r²SCAN run on ordered MgTe₀.₂₅Se₀.₂₅S₂.₅ [P1̄] finished: V/N = 21.2 Å³/atom
OFR2 run on TaAu₅ [P4/mmm], +1.5% uniaxial strain along [100] finished: V/N = 17.2 Å³/atom
EAM (force field) run on Ti₂W₅ [Fmmm], -0.75% biaxial strain in the (001) plane finished: V/N = 16.2 Å³/atom
r2SCAN+D3(BJ) run on Cd₅MgS₃Se₃ [P3m1] finished: V/N = 26.3 Å³/atom
BLYP run on TiTaNiCu₂ [P4/nmm], -3.6% biaxial strain in the (110) plane finished: V/N = 13.8 Å³/atom
r²SCAN run on Ti₂N₂S [Cmc2₁], -2% uniaxial strain along [001] finished: V/N = 17.9 Å³/atom
rVV10 run on GaAl₂B₅N₈ [P3m1] finished: V/N = 11.2 Å³/atom
r²SCAN run on NiAu₂ [C2/m], at 16 GPa finished: V/N = 14.1 Å³/atom
PBEsol run on Co₇Pd [P6̄m2], -0.5% biaxial strain in the (10-10) plane finished: V/N = 11.0 Å³/atom
MS-B86bl run on beta-uranium disilicide finished: V/N = 17.4 Å³/atom [measured: volume = 20.08 Å³/atom (diffraction)]
PET-OMat-S (machine-learned potential) run on W₈Pt [I4/mmm], at 8 GPa finished: V/N = 15.7 Å³/atom
PBEsol run on Rb₂TeCl₄Br₂ [I4/mmm], +0.8% uniaxial strain along [110] finished: V/N = 30.9 Å³/atom
PBEsol run on Co₃Au₃Sn₂ [Pm] finished: V/N = 15.6 Å³/atom
HSE06 run on Pt₃Co₂ [Cmmm] finished: V/N = 14.4 Å³/atom
SOGGA11 run on ordered InP₀.₄As₀.₆ [I4̄m2], +0.8% biaxial strain in the (110) plane finished: V/N = 28.0 Å³/atom
TM run on LaCoH6 [R-3m] finished: V/N = 8.1 Å³/atom
r²SCAN run on ordered Hf₀.₅Zr₀.₅Ni₂ [P3̄m1] finished: V/N = 13.6 Å³/atom
MACE-MPA-0 (machine-learned potential) run on Al4SiO8 [C2/m] finished: V/N = 9.8 Å³/atom
PBEsol run on TaRhAu [I4mm] finished: V/N = 16.0 Å³/atom
SevenNet-l3i5 (machine-learned potential) run on ordered Cs₀.₅Rb₀.₅LaO₂ [P6̄m2] finished: V/N = 20.8 Å³/atom
PBEsol run on kesterite Ag₂CdSnSe₄ finished: V/N = 27.2 Å³/atom
MACE-MPA-0 (machine-learned potential) run on Ag4Sn [R-3m] finished: V/N = 19.9 Å³/atom
PBEsol run on ordered Mg₀.₅Zn₀.₅MoN₂ [P3̄m1], -3.6% uniaxial strain along [0001] finished: V/N = 9.5 Å³/atom
PBEsol run on AlZnSbO [P4/nmm] finished: V/N = 16.2 Å³/atom